Ag2ZnS2 [P21/c]
functional: PET-OMAD-S (machine-learned potential)
volume: 18 Å³/atom

monoclinic Ca₄Cd₂As₂BiSb [Cm, No. 8]
functional: r²SCAN
volume: 28 Å³/atom

orthorhombic ZrTi₃Ge₂ [Fmm2, No. 42]
functional: r²SCAN
volume: 17 Å³/atom

rhombohedral GaAl₄N₂P₃ [R3m, No. 160], biaxially strained by +1.6% in the (101̄0) plane
functional: r²SCAN
volume: 17 Å³/atom

tetragonal Zr₃V₂C₃N₂ [I4/mmm, No. 139]
functional: GGA-PBEsol
volume: 11 Å³/atom

VMo7 [P4/mmm]
functional: GGA-PBEsol
volume: 15 Å³/atom

monoclinic C₁₀H₂₂Cl₄Se₂Sn [C2/c, No. 15], pressure: 1 GPa
functional: HSE06+D3
volume: 11 Å³/atom
lab value: C10H22Cl4Se2Sn (C2/c) at ambient pressure: volume 11.67 Å³/atom (120 K, diffraction)

monoclinic TaNb₂VO₁₀ [Cm, No. 8]
functional: PET-OMAD-S+D3(BJ) (machine-learned potential)
volume: 13 Å³/atom

Zr5Te4 [I4/m], -4.5% biaxial strain in the (001) plane
functional: GGA-PBEsol
volume: 23 Å³/atom
lab value: unstrained Zr5Te4 (I4/m): volume 24.74 Å³/atom (293 K, diffraction)

Ru5InAl4 [P4/mmm]
functional: GGA-PBEsol
volume: 14 Å³/atom

monoclinic C₁₄H₁₈Ag₂Cl₄N₂ [C2/m, No. 12]
functional: rVV10
volume: 11 Å³/atom

Ru2NiCu5 [C2/m], at 10 GPa
functional: r²SCAN
volume: 12 Å³/atom

cubic MnFe₃Pt₁₂ [Im3̄m, No. 229]
functional: r²SCAN
remark: not the ground state
volume: 15 Å³/atom

monoclinic ZnNbVO₆ [Cm, No. 8], ε_[100] = -1%, uniaxial
functional: HSE
volume: 12 Å³/atom

trigonal Pd₂BiTe₃ [P3̄m1, No. 164]
functional: GGA-PBEsol
volume: 25 Å³/atom

tetragonal CoNi₆Sb [P4/mmm, No. 123], biaxially strained by -0.5% in the (110) plane
functional: GGA-PBEsol
volume: 11 Å³/atom

orthorhombic CO₂ (carbon dioxide) [Pbcn, No. 60]
functional: CHGNet 0.3.0+D3(BJ) (machine-learned potential)
volume: 16 Å³/atom
lab value: CO2 (Pa-3): volume 14.82 Å³/atom (150 K, diffraction)

tetragonal In₃Sb₂As [I4/mmm, No. 139]
functional: AM05
volume: 26 Å³/atom

cubic SrIn₃ [Pm3̄m, No. 221]
functional: PET-MAD-S 1.6 (machine-learned potential)
volume: 28 Å³/atom

monoclinic Sn₂TiTe₂Se₄ [C2/m, No. 12]
functional: r2SCAN+rVV10
volume: 27 Å³/atom

orthorhombic V₂Pt₃ [Immm, No. 71], pressure: 4.5 GPa
functional: GGA-PBEsol
volume: 14 Å³/atom

rhombohedral NaTbTe₂ [R3̄m, No. 166]
functional: HSE
volume: 32 Å³/atom

rhombohedral Ta₃In₂Te₆ [R32, No. 155]
functional: GGA-PBEsol
volume: 27 Å³/atom

trigonal Ag₂Cu₄Ni₃Sn₃ [P3m1, No. 156]
functional: GGA-PBEsol
volume: 14 Å³/atom